First-principles data

Within RPBE, rhombohedral Cr₃FeSi₄ (R3) is found to have a magnetic moment of 0.4 μB per atom.
monoclinic AlGaO₃ (Cm) was studied in DFT-PBE, where its d_min(O–first shell) equals 1.791 Å and its longest O–X distance (X = first-shell neighbor) equals 2.112 Å.
Within MACE-MPA-0 (machine-learned potential), cubic Ni₄O₈PbTi (F4̄3m) (remark: not the ground state; without LO-TO splitting) is found to have a highest-frequency Γ mode without LO–TO splitting of 671 1/cm.
orthorhombic AlGaY (Cmcm) was studied in SevenNet-l3i5 (machine-learned potential), where its shear modulus (VRH average) equals 21.94 GPa, its E_VRH equals 59.60 GPa, its VRH Poisson's ratio equals 0.358, its polycrystalline longitudinal sound velocity equals 4.500 km/s, its S-wave velocity of the polycrystalline material equals 2.114 km/s and its θ_D^el equals 257.1 K.
Within DFT-r2SCAN, germanium is found to have a cell volume per atom of 23 A^3/atom. In experiments on it, the volume is 22.63 Å³/atom (298 K, diffraction).
Within DFT (LDA), trigonal Cd₃S₂Te (P3̄m1) is found to have a DOS near E_F (about ±0.2 eV) of 0.190 states/eV per atom.
Within DFT-PBE, LiBaTiBiO6 (F-43m) (at 12 GPa) is found to have an electron effective mass of 0.36 m_e.
Within DFT-PBE, HfNbAlC (P-6m2) is found to have a DOS near E_F (about ±0.4 eV) of 0.369 states/eV per atom.
Within PBE+D3(BJ), HfTiS2Se2 (P3m1) (on the lattice of HfZrS2Se2) is found to have a mean nearest-neighbour (NN) spacing of 2.550 Å and a mean distance d_avg of the 6 nearest atoms from the Ti site of 2.538 Å.
A 2D slab of GeSSeSn (+2% uniaxial strain along a shortest lattice vector) was studied in GLLB-SC, where its harmonic mean of the directional hole effective masses equals 0.172 m_e.
Within PET-OMat-S (machine-learned potential), rhombohedral CoIr₂Ru₂ (R3m) is found to have an elastic modulus C44 of 152.8 GPa, a VRH Poisson's ratio of 0.237, a polycrystalline longitudinal sound velocity of 5.707 km/s, a S-wave velocity of the polycrystalline material of 3.352 km/s and a θ_D^el of 463.4 K.
Within PET-OMat-S+D3(BJ) (machine-learned potential), tetragonal scandium oxychloride (P4/nmm) (remark: doubtful: it relaxed to a cell whose proportions differ from the given one's by over 8%) is found to have a cell volume per atom of 16 A^3/atom.